Simulation summary

Cd<sub>3</sub>SeTe<sub>2</sub> (space group I-4m2, #119), -1.2% [100] uniaxial strain
functional: PBE
volume: 34.2 Å³/atom

In<sub>3</sub>B<sub>3</sub>N<sub>5</sub>P (space group P3m1, #156)
functional: r²SCAN+rVV10
volume: 11.4 Å³/atom

Al<sub>3</sub>BP<sub>4</sub> (space group P-43m, #215)
functional: LDA
volume: 17.6 Å³/atom

ZrSi<sub>3</sub>C<sub>2</sub>Ge<sub>2</sub> (space group R3m, #160)
functional: LDA
volume: 14.8 Å³/atom

Mg3Al4 (space group C2/m)
functional: EAM (force field)
remark: doubtful: it relaxed to a cell whose proportions differ from the given one's by over 8%
volume: 19.1 Å³/atom

MoTiGeSi<sub>3</sub> (space group Amm2, #38)
functional: PBEsol
volume: 14.0 Å³/atom

PdRb<sub>2</sub>C<sub>2</sub> (space group P-3m1, #164), (0001) biaxial strain, ε = -1.5%
functional: PBE
volume: 26.5 Å³/atom
measured: unstrained PdRb2C2 (P-3m1): volume = 26.30 Å³/atom (diffraction)

Mg<sub>2</sub>SO (space group P4/mmm, #123)
functional: vdW-DF-C09
volume: 14.0 Å³/atom

rutile titanium dioxide (space group P4<sub>2</sub>/mnm, #136)
functional: PBEsol
volume: 10.4 Å³/atom
measured: volume = 10.39 Å³/atom (300 K, diffraction)

ZnHgSSe (space group R3m, #160), at 1 GPa
functional: Stillinger-Weber (force field)
volume: 23.4 Å³/atom

InS (space group Fm-3m)
functional: r2SCAN
volume: 22.4 Å³/atom
measured: InS (Pnnm): volume = 23.29 Å³/atom (diffraction)

ordered Ga<sub>0.5</sub>In<sub>0.5</sub>Sb (space group P3m1, #156)
functional: PET-OMAD-S (machine-learned potential)
volume: 31.5 Å³/atom

ZrSi<sub>5</sub>N<sub>8</sub> (space group I-4, #82), -1.6% [100] uniaxial strain
functional: GFN1-xTB (tight binding)
volume: 11.0 Å³/atom

ZnHgCdTe<sub>3</sub> (space group Imm2, #44)
functional: PET-OMat-S (machine-learned potential)
volume: 34.1 Å³/atom

diplatinum silicide (space group I4/mmm, #139), at 2.5 GPa
functional: SevenNet-l3i5 (machine-learned potential)
remark: doubtful
volume: 15.6 Å³/atom
measured: Pt2Si (I4/mmm) at ambient pressure: volume = 15.49 Å³/atom (diffraction)

SnZrS<sub>2</sub>Se<sub>2</sub> (space group Cm, #8), (100) biaxial strain, ε = +1.2%
functional: LDA
volume: 23.3 Å³/atom

AgLaSb<sub>2</sub> (space group P4/nmm, #129)
functional: PET-OMat-S (machine-learned potential)
volume: 26.8 Å³/atom

FeSi-type ruthenium monosilicide
functional: LDA
volume: 12.7 Å³/atom

AlB7Sb8 (space group P-6m2)
functional: PBE+D3(BJ)
volume: 20.3 Å³/atom

zinc-blende AlAs (space group F-43m)
functional: PET-OMat-S (machine-learned potential)
volume: 23.6 Å³/atom
measured: volume = 22.67 Å³/atom (diffraction)

ordered AgBr<sub>0.75</sub>Cl<sub>0.25</sub> (space group Pm-3m, #221)
functional: PBEsol
volume: 22.2 Å³/atom

rhombohedral double perovskite TaBiBa<sub>2</sub>O<sub>6</sub>
functional: r²SCAN+rVV10
volume: 15.6 Å³/atom

HgK<sub>4</sub>P<sub>2</sub> (space group R-3m, #166)
functional: SevenNet-l3i5 (machine-learned potential)
volume: 36.6 Å³/atom
measured: volume = 35.78 Å³/atom (diffraction)

beta′-molybdenum trioxide, (001) biaxial strain, ε = +0.5%
functional: MACE-MPA-0 (machine-learned potential)
volume: 14.8 Å³/atom
measured: unstrained MoO3 (P21/c): volume = 13.34 Å³/atom (diffraction)